First-principles data

## rhombohedral barium thallium niobium oxide Ba$_{2}$TlNbO$_{6}$ (space group R$\bar{3}$), under uniaxial strain of +1.6% in the [0001] direction
HSE results
calculated E$_{g}$: 3.67 eV

## tetragonal intermetallic Mn$_{2}$Fe$_{5}$Co (space group P4mm)
r²SCAN results
calculated E$_{g}$: 0.00 eV

## monoclinic Br$_{4}$I$_{2}$K$_{2}$Ti (space group C2/m)
HSE results
calculated E$_{g}$: 2.44 eV

## cubic intermetallic MnCoPtAl (space group F$\bar{4}$3m), (110) plane strained biaxially by -0.5%
PBEsol+DMFT results
calculated E$_{g}$: 0.00 eV

## orthorhombic Ag$_{2}$HgSe$_{4}$Si (space group Pmn2$_{1}$)
r²SCAN results
calculated E$_{g}$: 0.39 eV

## Pd4NiCuSn2 (space group Pmmm)
HSE results
calculated E$_{g}$: 0.00 eV

## tetragonal CS$_{2}$ (space group P4$_{2}$/mnm)
rVV10 results
calculated E$_{g}$: 2.60 eV

## orthorhombic intermetallic Nb$_{2}$Ni (space group Fmmm), Fmm2-ordered
DFT-LDA results
calculated E$_{g}$: 0.00 eV

## Sn5STe4 (space group R-3m), +1% biaxial strain in the (10-10) plane
HSE results
calculated E$_{g}$: 0.00 eV

## cubic HOY (space group F$\bar{4}$3m)
vdW-DF3-opt1 results
calculated E$_{g}$: 3.61 eV
experiment: HOY (fcc): optical gap 3.6 eV (film, direct allowed transitions, approximate value)

## hexagonal mercury fluoride HgF (space group P6$_{3}$mc)
HSE12 results
calculated E$_{g}$: 0.00 eV

## monoclinic GeSSnTe (space group Pm), under uniaxial strain of +1.5% in the [010] direction
r2SCAN0 results
calculated E$_{g}$: 1.60 eV

## SrBi2O6 (space group P-31m), at 7.5 GPa
r²SCAN results
calculated E$_{g}$: 1.84 eV
experiment: SrBi2O6 (P-31m) at ambient pressure: optical gap 2.0 eV (diffuse reflectance)

## CdI3 (space group C2)
GGA-PBEsol results
calculated E$_{g}$: 1.84 eV

## orthorhombic potassium lead iodide K$_{2}$PbI$_{4}$ (space group Imma)
HSE results
calculated E$_{g}$: 1.83 eV

## Sc4AsSe4 (space group C2/m), on the lattice of Sc4AsTe4
HSE results
calculated E$_{g}$: 0.00 eV

## blue gold (AuIn$_{2}$), strained +5.4% in shear between [001] and [110]
HISS results
calculated E$_{g}$: 0.00 eV
experiment: unstrained AuIn2 (Fm-3m): band gap 0 eV (a metal, no gap)

## monoclinic intermetallic MnAu$_{3}$Ga (space group P2$_{1}$/m)
PBEsol+DMFT results
calculated E$_{g}$: 0.00 eV

## orthorhombic intermetallic SrAuSn$_{2}$ (space group Cmcm), under uniaxial strain of +2% in the [100] direction
GGA-PBEsol results
calculated E$_{g}$: 0.00 eV

## triclinic C$_{4}$H$_{6}$N$_{4}$O$_{3}$S$_{2}$ (space group P$\bar{1}$)
HSE06+D3(BJ) results
calculated E$_{g}$: 4.50 eV

## Co2N (space group P42/mnm)
DFT-LDA results
calculated E$_{g}$: 0.00 eV

## Bi2TeO6 (space group Aea2)
HSE results
calculated E$_{g}$: 2.76 eV

## monoclinic intermetallic La$_{2}$Au$_{2}$CuPt$_{3}$ (space group Cm)
r²SCAN results
calculated E$_{g}$: 0.00 eV

## triclinic As$_{3}$Be$_{2}$PPbSn (space group P1)
HSE results
calculated E$_{g}$: 0.61 eV

## TiPtS2Se2 (space group P-3m1), -1.5% biaxial strain in the (11-20) plane
HSE results
calculated E$_{g}$: 0.18 eV

## chalcopyrite ZnSnAs2 (space group I-42d), +1.5% biaxial strain in the (001) plane
r²SCAN results
calculated E$_{g}$: 0.16 eV
experiment: unstrained ZnSnAs2 (I-42d): band gap 0.73 eV

## ZrSnS2Se2 (space group P3m1), +2.4% biaxial strain in the (0001) plane, other dimensions held
DFT-LDA results
calculated E$_{g}$: 0.50 eV

## rhombohedral intermetallic V$_{9}$W$_{4}$ (space group R$\bar{3}$m)
r²SCAN results
calculated E$_{g}$: 0.00 eV

## tetragonal BMo$_{2}$, under uniaxial strain of +0.5% in the [001] direction
DFT-LDA results
calculated E$_{g}$: 0.00 eV
experiment: unstrained BMo2 (I4/mcm): band gap 0 eV (a metal, no gap)

## KGaTe2 (space group Cccm)
HSEsol results
calculated E$_{g}$: 1.69 eV

## rhombohedral osmium copper oxide OsCuO$_{3}$ (space group R$\bar{3}$)
HISS results
remark: doubtful: a missing or small moment may come from starting with too little spin, or none
calculated E$_{g}$: 0.00 eV

## monoclinic barium strontium aluminum fluoride BaSrAl$_{2}$F$_{10}$ (space group C2), at the lattice parameters of BaSrGa$_{2}$F$_{10}$
DFT-LDA results
calculated E$_{g}$: 6.17 eV